DFT results

TPSS predicts that orthorhombic Sr2Zr2P3Cl3 [Amm2, no. 38] (remark: doubtful) has a density of states within about 0.2 eV of the Fermi level of 0.098 states/eV per atom.

DFT (PBE) gives Sn3Ge5 [Pm] a density of states within about 0.2 eV of the Fermi level of 0.117 states/eV per atom.

DFT (PBE) gives orthorhombic Hf4CN3 [Cmmm, no. 65] (in the unit cell of Ti4CN3) a density of states within about 0.2 eV of the Fermi level of 0.206 states/eV per atom.

WC predicts that tetragonal TiCoAgAl [P4mm, no. 99] (-3.6% (001) biaxial strain) has a density of states within about 0.2 eV of the Fermi level of 0.842 states/eV per atom, a mean Fermi velocity of 2.628 10⁵ m/s, an energy relative to the unstrained cell of 15.23 meV/atom and a mean in-plane stress, positive in tension of -5.047 GPa.

rev-vdW-DF2 predicts that trigonal ReSSe [P-3m1, no. 164] (-1% (0001) biaxial strain) has a density of states within about 0.2 eV of the Fermi level of 0.619 states/eV per atom.

DFT (r2SCAN) gives orthorhombic Cu6SnSb [Pmm2, no. 25] a density of states within about 0.2 eV of the Fermi level of 0.209 states/eV per atom.

DFT (PBEsol) gives tetragonal TiW4Ru5 [P4/mmm, no. 123] (+0.8% (001) biaxial strain) a density of states within about 0.2 eV of the Fermi level of 0.842 states/eV per atom, an energy relative to the unstrained cell of 2.214 meV/atom and a mean in-plane stress, positive in tension of 3.329 GPa.

DFT (PBE) predicts that a 2D sheet of CrTaTe4 has a density of states within about 0.2 eV of the Fermi level of 0.329 states/eV per atom, a spin polarisation near the Fermi level of -33.09 % and a largest spin moment on one atom of 2.587 μB.

DFT (PBE) gives tetragonal Hg2B [P42/mnm, no. 136] a density of states within about 0.2 eV of the Fermi level of 0.344 states/eV per atom.

DFT (PBEsol) predicts that rhombohedral Nb3MoO6 [R3, no. 146] (-0.5% (0001) biaxial strain) has a density of states within about 0.2 eV of the Fermi level of 0.646 states/eV per atom, an energy relative to the unstrained cell of 0.634 meV/atom and a mean in-plane stress, positive in tension of -1.719 GPa.

PW91 gives half-Heusler MgCuBi [F-43m] a density of states within about 0.2 eV of the Fermi level of 0.199 states/eV per atom and a mean Fermi velocity of 7.896 10⁵ m/s.

DFT (PBE) predicts that trigonal NbSiC2 [P3m1, no. 156] (-2.4% biaxial (0001) strain at constant perpendicular cell length) has a density of states within about 0.2 eV of the Fermi level of 0.272 states/eV per atom, an energy relative to the unstrained cell of 20.86 meV/atom and a mean in-plane stress, positive in tension of -11.57 GPa.

DFT (PBEsol) gives YHfN2 [P4/mmm] (on the lattice of LaHfN2) a density of states within about 0.2 eV of the Fermi level of 0.238 states/eV per atom and a mean Fermi velocity of 8.397 10⁵ m/s.

SCAN gives cubic PtBi (platinum monobismuthide) [Pm-3m, no. 221] a density of states within about 0.2 eV of the Fermi level of 0.432 states/eV per atom and an energy relative to the P63/mmc structure of 394.6 meV/atom.

DFT (r2SCAN) predicts that rhombohedral PdCoGe4 [R-3m, no. 166] (pressure: 10 GPa) has a density of states within about 0.2 eV of the Fermi level of 0.269 states/eV per atom.

DFT (PBE) gives SiSn [I-4m2] a density of states within about 0.2 eV of the Fermi level of 0.420 states/eV per atom and a mean Fermi velocity of 12.02 10⁵ m/s.

DFT (PBE) predicts that hexagonal VWSe4 [P-6m2, no. 187] has a density of states within about 0.2 eV of the Fermi level of 0.227 states/eV per atom, a spin polarisation near the Fermi level of -39.39 % and a largest spin moment on one atom of 1.210 μB.

DFT (PBE) predicts that fluorite-type cobalt disilicide has a density of states within about 0.2 eV of the Fermi level of 0.353 states/eV per atom and a mean Fermi velocity of 7.350 10⁵ m/s.

revTPSS gives orthorhombic TaNb3AsP3 [Pmm2, no. 25] (remark: doubtful) a density of states within about 0.2 eV of the Fermi level of 0.112 states/eV per atom.

DFT (PBEsol) predicts that monoclinic Ni4SiGe3 [Pm, no. 6] (-1% strain applied along the [001] axis) has a density of states within about 0.2 eV of the Fermi level of 0.279 states/eV per atom, an energy relative to the unstrained cell of 0.557 meV/atom and a uniaxial stress, positive in tension of -1.213 GPa.

DFT (PBEsol) predicts that Mn2AuAl [Pmmm] (+0.75% biaxial strain in the (001) plane) has a density of states within about 0.2 eV of the Fermi level of 0.808 states/eV per atom, a mean Fermi velocity of 3.061 10⁵ m/s, a spin polarisation near the Fermi level of -46.63 %, a largest spin moment on one atom of 2.965 μB, an energy relative to the unstrained cell of 0.956 meV/atom and a mean in-plane stress, positive in tension of 1.527 GPa.

DFT (PBE) gives tetragonal Au4TiS4 [I-42m, no. 121] a density of states within about 0.2 eV of the Fermi level of 0.046 states/eV per atom.

RPBE predicts that orthorhombic La2Co3Cu3 [Pmmm, no. 47] (-1.2% (001) biaxial strain) (remark: doubtful) has a density of states within about 0.2 eV of the Fermi level of 0.589 states/eV per atom.

When TaC (Fm-3m) at ambient pressure is measured, the plasma energy is 7.9 eV (fit to optical phase data). DFT (PBEsol) predicts that rock-salt TaC [Fm-3m] (at 5 GPa) has a density of states within about 0.2 eV of the Fermi level of 0.309 states/eV per atom, a mean Fermi velocity of 9.718 10⁵ m/s, a Drude plasma energy (mean over directions) of 8.368 eV and a resistivity times mean free path, ρλ (mean over directions) of 6.905 10⁻¹⁶ Ω m².

DFT (PBE) predicts that monoclinic TiPdSi2 [P21/m, no. 11] has a density of states within about 0.2 eV of the Fermi level of 0.329 states/eV per atom.

DFT (PBEsol) predicts that TbYNi4 [F-43m] (+1% biaxial strain in the (001) plane) has a density of states within about 0.2 eV of the Fermi level of 1.730 states/eV per atom, a spin polarisation near the Fermi level of -72.24 %, a largest spin moment on one atom of 5.780 μB, an energy relative to the unstrained cell of 1.458 meV/atom and a mean in-plane stress, positive in tension of 1.686 GPa.

Measurements on Ba2CoMoO6 (Fm-3m) at ambient pressure find an ordered moment of 2 μB (for Co, 4 K, neutron diffraction). SCAN gives double perovskite Ba2CoMoO6 (pressure: 5 GPa) a density of states within about 0.2 eV of the Fermi level of 0.424 states/eV per atom, a spin polarisation near the Fermi level of -99.99 % and a largest spin moment on one atom of 2.661 μB.

PBE+D3(BJ) predicts that GeSi2C2Sn [P3m1] (+1.2% biaxial strain in the (0001) plane) has a density of states within about 0.2 eV of the Fermi level of 0.117 states/eV per atom.

DFT (PBE) gives rhombohedral PtZn3SiS2 [R-3m, no. 166] a density of states within about 0.2 eV of the Fermi level of 0.497 states/eV per atom.

WC+SOC gives hexagonal TaP (tantalum phosphide) [P-6m2, no. 187] a density of states within about 0.2 eV of the Fermi level of 0.150 states/eV per atom.

DFT (r2SCAN) gives cubic LiRhIn2 [Fm-3m, no. 225] a density of states within about 0.2 eV of the Fermi level of 0.353 states/eV per atom and a mean Fermi velocity of 9.477 10⁵ m/s.

DFT (PBE) gives monoclinic IrPtSi2 [P21/m, no. 11] (+0.75% (001) biaxial strain) a density of states within about 0.2 eV of the Fermi level of 0.140 states/eV per atom, an energy relative to the unstrained cell of 1.792 meV/atom and a mean in-plane stress, positive in tension of 2.572 GPa.